Calculated properties

DFT (PBEsol) predicts that Ti₂MoHfO₈ (Cmm2, No. 35) has a DOS within ~0.4 eV of E_F of 0.323 states/eV per atom, a spin polarization around the Fermi energy of 61.40 % and a largest local spin magnetic moment μ_spin of 1.285 Bohr magnetons.

rev-vdW-DF2 predicts that Al (Fm-3m, No. 225) has a DOS within ~0.2 eV of E_F of 0.387 states/eV per atom, an average Fermi velocity of 15.24 10⁵ m/s, a Hill-averaged shear modulus G_H of 26.21 GPa, an aggregate Young's modulus Y (VRH) of 70.24 GPa, an elastic stiffness constant C11 of 103.3 GPa and an elastic stiffness constant C12 of 57.87 GPa. In the lab, Al (Fm-3m) shows a shear modulus of 25 GPa, a Young's modulus of 72 GPa (fcc, 293 K), a C11 of 108 GPa (fcc, single crystal, 298 K) and a C12 of 61.3 GPa (fcc).

SevenNet-0 (machine-learned potential) gives CrZrNbN₃ (I4mm, No. 107) (remark: not the ground state) a ΔH_f of -0.99 eV/atom.

PW91 gives TaSbSe5 (I4mm) a DOS within ~0.2 eV of E_F of 0.440 states/eV per atom.

DFT (PBE) predicts that Nb2AsP (Imm2) (-0.5% uniaxial strain along [100]) has a cell length a of 3.368 angstrom, a b lattice parameter of 3.439 angstrom, a lattice constant c of 11.62 angstrom, a mass density of 7.199 g/cc, a mean nearest-neighbour (NN) spacing of 2.564 angstrom and a minimum first-shell distance around As of 2.612 angstrom.

r2SCAN+D3(BJ) gives AlCdS₂Cl (P2/m, No. 10) a mean atomic volume of 22.4 Å³ per atom.

DFT (PBE) gives Cu12Sn2SiGe (Fmm2) (-2% biaxial strain in the (010) plane) (remark: doubtful) an E_strain of 5.389 meV/atom.

Tersoff (force field) predicts that orthorhombic tridymite (SiO₂) (C222₁, No. 20) (+2% (001) biaxial strain, out-of-plane dimension fixed) has an E_strain of 6.101 meV/atom and a mean biaxial stress (tension positive) of 3.047 GPa.

DFT (LDA) predicts that wurtzite ZnS (P63mc) (+2.4% uniaxial strain along [11-20]) has a softest optical mode frequency at q = 0 (negative if unstable) of 61.71 cm^-1.

DFT (PBEsol) gives WSnO₅ (Amm2, No. 38) (+1% isotropic strain within the (010) plane) an E_strain of 3.597 meV/atom and a mean biaxial stress (tension positive) of 4.013 GPa.

BLYP gives ordered Hf₀.₅Ti₀.₅Ta₀.₅Nb₀.₅O₄ (Cmm2, No. 35) a magnetic moment per atom of 0.13 μ_B/atom.

DFT (PBEsol) gives ordered Mg₀.₂₅Cd₀.₅Zn₀.₂₅S (P3m1, No. 156) (in the MgCd₂ZnSe₄ lattice) (remark: doubtful) an average ε_∞ of 5.764 and an isotropically averaged refractive index n(λ → ∞) of 2.401.

PBE0+D3(BJ) gives Ta₂YLaO₈ (C2, No. 5) a theoretical band gap E_g of 6.39 eV.

DFT (LDA) predicts that 2H-WSe₂ (P6₃/mmc, No. 194) has an electron effective mass of 0.52 m_0.

DFT (r2SCAN) predicts that forsterite (Mg2SiO4) (Pnma) has a mean atomic volume of 10.3 Å³ per atom. When Mg2SiO4 (Pnma) is measured, the volume is 10.33 Å³/atom (298 K, diffraction).

DFT (PBE) gives Ag (Fm-3m) an average Fermi velocity of 13.93 10⁵ m/s, a Hill-averaged shear modulus G_H of 27.40 GPa, an aggregate Young's modulus Y (VRH) of 74.69 GPa, an elastic stiffness constant C11 of 110.5 GPa, an elastic stiffness constant C12 of 80.88 GPa and an elastic stiffness constant C44 of 41.38 GPa. Experimentally, it has a shear modulus of 30.3 GPa (fcc), a Young's modulus of 78 GPa (approximate), a C11 of 120 GPa (fcc, single crystal, 298 K), a C12 of 97.3 GPa (0 K, adiabatic) and a C44 of 45.4 GPa (cubic, 298 K).

MACE-MPA-0+D3(BJ) (machine-learned potential) predicts that ordered GaTe₀.₂₅Se₀.₂₅S₀.₅ (P3m1, No. 156) has a compression modulus of 33 GPa.

DFT (LDA) gives Ag₂ReCl₆ (R-3, No. 148) a theoretical band gap E_g of 0.29 eV.

DFT (PBEsol) gives Ga₂YLaO₆ (P4/mmm, No. 123) (at a pressure of 4 GPa) a theoretical lowest direct bandgap of 3.520 eV.

DFT (PBE) gives Ga2SbF (R-3m) a DOS within ~0.2 eV of E_F of 0.202 states/eV per atom and an average Fermi velocity of 8.655 10⁵ m/s.

DFT (r2SCAN) gives WTiO₅ (I4mm, No. 107) (remark: doubtful) an electron effective mass of 0.41 m_0.

DFT (PBEsol) predicts that ordered Hf₀.₅Zr₀.₅N (C2/m, No. 12) has a minimum first-shell distance around Zr of 2.267 angstrom and a maximum first-shell Zr–neighbour separation r_max of 2.287 angstrom.

r2SCAN+D4 predicts that ordered Mg₀.₅Zn₀.₅O (P3m1, No. 156) has an energy relative to the C2/m phase of 20.17 meV/atom.

CHGNet 0.3.0 (machine-learned potential) gives 2H-NbLiS₂ (P6₃/mmc, No. 194) (uniaxial strain ∥ [11-20]: -1.2%) a mean atomic volume of 15.8 Å³ per atom. In the lab, unstrained NbLiS2 (P63/mmc) shows a volume of 15.49 Å³/atom (diffraction).

DFT (PBEsol) predicts that zinc blende InP (F-43m, No. 216) (+1.5% isotropic strain within the (001) plane) has an E_strain of 2.774 meV/atom and a mean biaxial stress (tension positive) of 1.287 GPa.

DFT (PBE) gives η2-CuAl (C2/m, No. 12) (+2.4% isotropic strain within the (100) plane) (remark: doubtful) an E_strain of 10.67 meV/atom.

DFT (PBEsol) gives InPdNiAu (P3m1, No. 156) (remark: doubtful) a DOS within ~0.2 eV of E_F of 0.862 states/eV per atom and an average Fermi velocity of 3.247 10⁵ m/s.

PET-OMat-S+D3(BJ) (machine-learned potential) predicts that ordered GaSe₀.₅S₀.₅ (P-6m2, No. 187) has a mean atomic volume of 23.0 Å³ per atom.

DFT (PBEsol) predicts that In4PAs2Sb (R3m) has a ΔH_f of -0.14 eV/atom.

DFT (r2SCAN) gives a 2D slab of SnZrS₄ an EA of 6.26 eV.

MACE-MPA-0 (machine-learned potential) gives SrHfCO (P3m1) a ΔH_f of -1.51 eV/atom.

DFT (PBEsol) predicts that ordered Ti₀.₅Hf₀.₅O₂ (Pnc2, No. 30) has a mean atomic volume of 11.1 Å³ per atom.